compound, method, volume per atom [Å3/atom], measured
fluorite IrO2, PBE, 10.2, IrO2 (P42/mnm): volume 10.68 Å³/atom (diffraction)